{"formula": "Ga2AlBAs4", "sg": "No. 8", "case": "(010) facet, film 7.7 angstroms in thickness", "xc": "HISS", "calculated E_g^dir [eV]": 2.071}
{"formula": "In3Ga2P4Sb", "sg": "No. 160", "case": "(11-20) facet, film 4.1 angstroms in thickness", "xc": "N12-SX", "calculated E_g^dir [eV]": 2.454}
{"formula": "InGaSe3", "sg": "No. 11", "case": "2D sheet, N = 2 layers", "xc": "rVV10", "calculated E_g^dir [eV]": 1.100}
{"formula": "BaAgBiS3", "sg": "P21/m", "case": "(001) surface, 8.8 Å film", "xc": "HSE06", "calculated E_g^dir [eV]": 2.607}
{"formula": "BaMgBiH", "sg": "No. 156", "case": "(11-20) facet, film 4.8 angstroms in thickness", "xc": "HSE06", "calculated E_g^dir [eV]": 1.771}
{"formula": "MgZn2O3", "sg": "No. 31", "case": "(100) facet, film 9.7 angstroms in thickness", "xc": "PBEsol", "calculated E_g^dir [eV]": 1.644, "expt.": "MgZn2O3 (alloy, P63mc): band gap 3.99 eV (film, optical transmission)"}
{"formula": "AgBS2", "case": "(001) film, about 9 Å thick (on the ordered crystal's own axes), with O for the outermost S", "xc": "HSE06", "calculated E_g^dir [eV]": 3.072}
{"formula": "InGa4As2Sb3", "sg": "I-4m2", "case": "(100) surface, 8.5 Å film", "xc": "r2SCAN", "calculated E_g^dir [eV]": 0.575}